Calculated properties

PbCs4Cl6 (#167) (-1.6% biaxial strain in the (11-20) plane) was studied in PET-OMAD-S (machine-learned potential), where its atomic volume equals 36.1 Å³/atom.
Within DFT-PBE, Li5As (#155) is found to have an atomic volume of 16.4 Å³/atom.
AgPtRu2 (#156) (at 4 GPa) was studied in PET-MAD-S 1.6 (machine-learned potential), where its atomic volume equals 14.6 Å³/atom.
ordered Ga0.5Al0.5As (#156) was studied in DFT-PBEsol, where its atomic volume equals 22.8 Å³/atom.
NiSi2 (I4/mcm) was studied in rVV10, where its atomic volume equals 12.8 Å³/atom. Measurements on NiSi2 (Fm-3m) find a volume of 13.17 Å³/atom (diffraction).
half-Heusler SnPtTh was studied in PET-OMat-S (machine-learned potential), where its atomic volume equals 26.4 Å³/atom.
Within PET-MAD-S 1.6 (machine-learned potential), Pt2Pd2GeSi (Cm) (-2.4% uniaxial strain along [010]) is found to have an atomic volume of 15.8 Å³/atom.
Ti2VHfO8 (#35) (+1% biaxial strain in the (100) plane) was studied in PET-OMat-S (machine-learned potential), where its atomic volume equals 11.3 Å³/atom.
Cr7Ta6 (#166) was studied in DFT-PBE, where its atomic volume equals 14.8 Å³/atom.
Within DFT-PBE, AlTiBi2O6 (#123) is found to have an atomic volume of 11.9 Å³/atom.
Ti2FeEuO6 (#225) (at 12 GPa) was studied in DFT-PBEsol, where its atomic volume equals 10.7 Å³/atom.
TaLa2KO6 (#99) was studied in MACE-MPA-0 (machine-learned potential), where its atomic volume equals 15.7 Å³/atom.
Mg2AsCl (#160) (+2.25% uniaxial strain along [0001]) was studied in DFT-PBE, where its atomic volume equals 27.8 Å³/atom.
Rb5CuSe3 (P-62m) (+1% biaxial strain in the (11-20) plane) was studied in PET-OMat-S (machine-learned potential), where its atomic volume equals 41.5 Å³/atom.
Within DFT (r2SCAN), PdTh (#62) is found to have an atomic volume of 24.4 Å³/atom. When it is measured, the volume is 24.25 Å³/atom (diffraction).
NbFeSn2O6 (#25) (+0.8% uniaxial strain along [010]) was studied in rev-vdW-DF2, where its atomic volume equals 13.8 Å³/atom.